{"formula": "La3Al", "sg": "Pm-3m", "xc": "linear response in PBEsol", "electron-phonon coupling λ": 1.64, "measured": "electron–phonon coupling constant 0.88 (single crystal, by McMillan's formula, McMillan equation)"}
{"formula": "VMoO5F", "sg": "Pc", "xc": "r²SCAN", "calculated band gap [eV]": 1.9}
{"formula": "La6Ir2O", "sg": "P21/c", "xc": "r²SCAN", "density [g/cm³]": 8.21, "energy above competing phases [meV/atom]": 30, "cohesive energy [eV/atom]": 5.65, "states at Fermi level [per eV per atom]": 0.74}
{"formula": "PoTe", "sg": "P3221", "xc": "HSE06, intrinsic part, bands filled at 300 K", "spin Hall conductivity in HSE06 [ħ/e S/cm]": -14, "spin Hall conductivity in HSE06 with the spin along its own flow [ħ/e S/cm]": 19}
{"formula": "BaSrGaNbO6", "sg": "F-43m", "xc": "a fit to the RPA's screening (on r2SCAN's bands)", "inverse range of the screening [Å⁻¹]": 1.46}
{"formula": "KAl2GeAs", "sg": "P21/c", "case": "(100) surface plane", "xc": "r2SCAN+rVV10", "remark": "may be polar", "surface energy [J/m²]": 0.9}
{"formula": "ThOs4Sb12", "sg": "Im-3", "case": "(110) surface plane", "xc": "r²SCAN", "remark": "may be polar", "surface energy [J/m²]": 1.2}
{"formula": "(OF2)(CF4)", "sg": "P21", "xc": "HSE06+D3", "formation energy [eV per atom]": -1.2}
{"formula": "Sr4HgAl6O14", "sg": "P42/mnm", "xc": "r²SCAN", "density [g/cm³]": 3.66, "energy above competing phases [meV/atom]": 25, "cohesive energy [eV/atom]": 5.82}
{"formula": "niobium disulfide", "sg": "R-3m", "xc": "rev-vdW-DF2", "volume [Å³ per atom]": 19}
{"formula": "CaPtRh2O6", "sg": "C2/m", "case": "temperature: 300", "xc": "Boltzmann equation in PET-MAD, on a structure that the potential relaxed and DFT didn't", "share of the lattice thermal conductivity that is tunnelling between modes at 300 K by the Boltzmann equation in a learned potential [%]": 1.00, "share of the heat-carrying phonons' scattering that is by four-phonon collisions at 300 K by the Boltzmann equation in a learned potential [%]": 5.0, "free path beyond which half of the heat is carried at 300 K by the Boltzmann equation in a learned potential [nm]": 61.3, "lattice thermal conductivity along a at 300 K by the Boltzmann equation in a learned potential [W/(m K)]": 34.30, "lattice thermal conductivity along b at 300 K by the Boltzmann equation in a learned potential [W/(m K)]": 25.44, "lattice thermal conductivity along c at 300 K by the Boltzmann equation in a learned potential [W/(m K)]": 7.21}
{"formula": "HfZr2N4", "sg": "C2/m", "xc": "HSE", "net magnetic moment [μB per atom]": 0.0}
{"formula": "kesterite Cu2BeSnSe4", "xc": "r²SCAN", "volume [Å³ per atom]": 22}
{"formula": "In2SnSe3", "sg": "P-3m1", "xc": "r2SCAN+rVV10", "net magnetic moment [μB per atom]": 0.0}
{"formula": "WPt", "sg": "Pmma", "case": "(100) surface", "xc": "r²SCAN", "surface energy [J/m²]": 2.6}
{"formula": "MnCoSi4", "sg": "C2/m", "xc": "r²SCAN", "density [g/cm³]": 5.04, "energy above competing phases [meV/atom]": 23, "cohesive energy [eV/atom]": 4.73}